[rVV10] orthorhombic MnFePBr (Pmm2), nanosheet, 1 layer: theoretical band-gap energy = 0.00 eV
[PBE+D3] rhombohedral bismuth telluride Bi2Te3 (R-3m), nanosheet, 3 layers: theoretical band-gap energy = 0.45 eV [observed: Bi2Te3 (rhombohedral tetradymite, R-3m): band gap = 0.14 eV (film, 10 layers, 300 K, ARPES)]
[HSE06] B1 AlN: theoretical band-gap energy = 5.83 eV [observed: AlN (wurtzite, P63mc): band gap = 6.2 eV (298 K)]
[HSE06] monoclinic ordered Sn0.5Si0.5SSe (Pm): theoretical band-gap energy = 0.81 eV
[PBE] orthorhombic palladium platinum silicide PdPtSi2 (Pmc21): theoretical band-gap energy = 0.00 eV
[SCAN] monoclinic ordered Ta0.5Nb0.5WAs4 (Cm): theoretical band-gap energy = 0.00 eV
[HSE06] 3C-SiC (F-43m): theoretical band-gap energy = 2.26 eV [observed: band gap = 2.2 eV (3C, 298 K)]
[SCAN] orthorhombic Zn2Zr4NiPdIn2 (Amm2): theoretical band-gap energy = 0.00 eV
[LDA] ZnInAlO4 (Imma): theoretical band-gap energy = 2.19 eV
[mBJ] beta-Ga2O3 (C2/m): theoretical band-gap energy = 4.52 eV [observed: band gap = 4.8 eV (β, 298 K)]
[MS2] Co4SbAs3S4 (R3): theoretical band-gap energy = 1.14 eV
[PBE0@PBE] keatite (SiO2) (P43212), (001) surface, 4.6 Å film: theoretical band-gap energy = 4.39 eV [observed: bulk SiO2 (quartz, P3121): band gap = 9.0 eV (approximate)]